Calculated properties

HSE06@PBE gives Hf2SSe3 (P-3m1, No. 164) a calculated VBM–CBM gap of 1.03 eV. Measurements on Hf2SSe3 (alloy, P-3m1) find a band gap of 1.35 eV (300 K, optical absorption edge).
DFT (PBE) predicts that TaFeBa2O6 (P4/mmm, No. 123) (-1% isotropic strain within the (001) plane) (remark: not the ground state) has a strain component in the direction normal to (001) of 1.122 %.
GFN1-xTB (tight binding) gives 4H-SiC a calculated direct band gap of 3.118 eV. When SiC (cubic, F-43m) is measured, the smallest direct gap is 6.0 eV (300 K).
DFT-LDA gives Sn2Fe3Mn3 (P-6m2, No. 187) a DOS within ~0.2 eV of E_F of 0.898 states/eV per atom, a spin polarisation in the vicinity of the Fermi level of 22.68 % and a maximum atom-resolved spin moment of 1.698 μ_B.
PW91 gives B1 NaBr (+4.5% isotropic strain within the (001) plane) a strain energy per atom of 11.03 meV atom⁻¹ and an average in-plane stress (tensile positive) of 1.479 GPa.
DFT (PBEsol) gives NbYO4 (I-4m2, No. 119) an orientationally averaged effective hole mass (harmonic average) of 2.774 m_e.
DFT (PBE) gives Al12As9SbP2 (Pm) (+1.2% biaxial strain in the (010) plane) a volume of 23.9 Å^3/atom.
r2SCAN+D3(BJ) gives Sn2ZnMgO6 (R3, No. 146) (+1.5% isotropic strain within the (0001) plane) a calculated direct band gap of 2.612 eV.
PBE+D3(BJ) predicts that Sn3TiS4Se4 (P3m1, No. 156) has an enthalpy of formation of -0.63 eV per atom.
DFT-LDA predicts that VZrS2Te2 (P-6m2) has a DOS within ~0.2 eV of E_F of 0.921 states/eV per atom and a maximum atom-resolved spin moment of 0.000 μ_B.
DFT-LDA predicts that HfTiN2 (P-6m2) (-3% biaxial strain in the (10-10) plane) has a net magnetization of 0.00 μB per atom.
DFT-LDA gives Mo2Ni (Fm-3m) a DOS within ~0.2 eV of E_F of 1.243 states/eV per atom.
DFT (PBEsol) gives GeSiO4 (P21, No. 4) (2 GPa) an electron effective mass m* of 0.53 m_e.
PBE+D3 predicts that GaCuS2 (P3m1, No. 156) (-1% isotropic strain within the (0001) plane) has a strain energy per atom of 1.791 meV atom⁻¹ and an average in-plane stress (tensile positive) of -1.500 GPa.
PET-OMat-S (machine-learned potential) gives PtCo3Fe4 (P4/mmm, No. 123) a Voigt–Reuss–Hill shear modulus of 56.99 GPa, a Young's modulus (Voigt–Reuss–Hill average) of 154.4 GPa, a C11 of 270.5 GPa, a C12 of 84.72 GPa, a C13 of 168.7 GPa and a C33 of 208.2 GPa.
Tersoff (force field) predicts that GeSi4 (Cm, No. 8) (-0.5% isotropic strain within the (100) plane) has a volume of 20.4 Å^3/atom.